{"formula": "ZnH2O2", "case": "neutral H vacancy in a sheet, 35-atom cell", "xc": "PBE", "remark": "doubtful", "electron affinity (EA) [eV]": 3.70}
{"formula": "Si2N2O", "sg": "Cmc21", "case": "(010) surface, 5.5 Å film", "xc": "PBEsol+D3", "electron affinity (EA) [eV]": 3.85}
{"formula": "stannic sulfide", "sg": "#227", "case": "(0 0 1)-oriented surface, 7.8 Å film", "lab value": "SnS2 (2H polytype, hexagonal layered, P-3m1): electron affinity = 4.16 eV (single crystal, (001) face, 300 K, IPES and XPS secondary electron cut-off)", "xc": "PBE+D3", "electron affinity (EA) [eV]": 4.89}
{"formula": "K2NiF4-type barium orthoplumbate", "case": "(0 0 1)-oriented surface, 6.7 Å film", "xc": "revPBE+D3(BJ)", "electron affinity (EA) [eV]": 2.09}
{"formula": "InGaP₂", "sg": "#31", "case": "(1 0 0)-oriented surface, 4.0 Å film", "xc": "PBE", "electron affinity (EA) [eV]": 3.66}
{"formula": "PbFBr", "sg": "P4/nmm", "case": "sheet, 2 layers", "xc": "HSE06@PBE", "electron affinity (EA) [eV]": 4.06}
{"formula": "scheelite zirconium orthogermanate", "case": "(0 0 1)-oriented surface, 7.9 Å film", "xc": "optB88-vdW", "electron affinity (EA) [eV]": 3.81}
{"formula": "YSc₄N₅", "sg": "#87", "case": "(1 1 0)-oriented surface, 5.1 Å film", "xc": "PBEsol", "electron affinity (EA) [eV]": 2.84}
{"formula": "Pb₂SSe", "sg": "#123", "case": "(1 1 0)-oriented surface, 9.0 Å film", "xc": "TPSS", "electron affinity (EA) [eV]": 3.57}
{"formula": "zinc-blende mercury(II) telluride", "case": "(1 1 0)-oriented surface, 11.7 Å film", "lab value": "HgTe (F-43m): electron affinity = 5.5 eV", "xc": "PBEsol", "electron affinity (EA) [eV]": 4.63}
{"formula": "potassium trichlorocadmate", "sg": "#62", "case": "(0 1 0)-oriented surface, 8.1 Å film", "xc": "HSE06", "electron affinity (EA) [eV]": 3.04}
{"formula": "Si₂GeSn", "sg": "#156", "case": "(112̄0)-oriented surface, 6.1 Å film, hydrogen-capped", "xc": "PBEsol", "electron affinity (EA) [eV]": 3.30}
{"formula": "hafnium dioxide", "sg": "#137", "case": "(1 0 0)-oriented surface, 5.4 Å film", "lab value": "HfO2 (phase not stated): electron affinity = 2.7 eV", "xc": "PBE", "electron affinity (EA) [eV]": 2.24}
{"formula": "titanium(IV) oxide-II", "case": "(1 0 0)-oriented surface, 6.8 Å film", "lab value": "TiO2 (rutile, P42/mnm): electron affinity = 4 eV (single crystal, derived from Au barrier height, assuming effective mass 9 m0, Au Schottky barrier)", "xc": "r2SCAN", "electron affinity (EA) [eV]": 5.17}
{"formula": "α-quartz GeO2", "sg": "P3121", "case": "(0001) surface, 5.6 Å film", "xc": "PBE", "electron affinity (EA) [eV]": 5.70}
{"formula": "Hg₄ZnS₅", "sg": "#160", "case": "(112̄0)-oriented surface, 6.2 Å film", "xc": "LDA", "electron affinity (EA) [eV]": 4.82}
{"formula": "zinc-blende gallium monophosphide", "sg": "#216", "case": "(1 1 0)-oriented surface, 7.7 Å film", "lab value": "electron affinity = 3.45 eV (single crystal, (110) face, cleaved surface, approximate preliminary value, photoemission)", "xc": "LDA", "electron affinity (EA) [eV]": 4.45}
{"formula": "karrooite (MgTi2O5)", "sg": "Cmcm", "case": "(001) surface, 5.1 Å film", "xc": "PBE", "electron affinity (EA) [eV]": 3.30}
{"formula": "cubic gallium monoarsenide", "case": "(1 1 0)-oriented surface, 12.2 Å film", "lab value": "electron affinity = 4.07 eV (single crystal, (110) face, photoelectric threshold minus gap)", "xc": "revPBE+D3", "electron affinity (EA) [eV]": 3.69}
{"formula": "HgZnSeTe", "sg": "#156", "case": "(112̄0)-oriented surface, 12.9 Å film", "xc": "PBEsol", "electron affinity (EA) [eV]": 4.61}
{"formula": "rhombohedral antimony(III) selenide", "sg": "#166", "case": "ultrathin sheet, 2 layers", "lab value": "Sb2Se3 (Pnma): electron affinity = 4.15 eV", "xc": "HSE06", "remark": "doubtful: the step to a band edge, which was taken from another method's bands, may not hold here", "electron affinity (EA) [eV]": 4.83}
{"formula": "SrCaF₄", "sg": "#123", "case": "(1 0 1)-oriented surface, 12.9 Å film", "xc": "PBE+D3(BJ)", "electron affinity (EA) [eV]": 1.16}
{"formula": "B2 muriate of potash", "sg": "#221", "case": "(1 1 0)-oriented surface, 8.1 Å film", "lab value": "KCl (Fm-3m): electron affinity = 0.6 eV (published photoelectric threshold minus luminescence-excitation gap)", "xc": "PBE", "electron affinity (EA) [eV]": 1.41}
{"formula": "SnGeS₂", "sg": "#8", "case": "(0 1 0)-oriented surface, 5.9 Å film", "xc": "revPBE", "electron affinity (EA) [eV]": 3.71}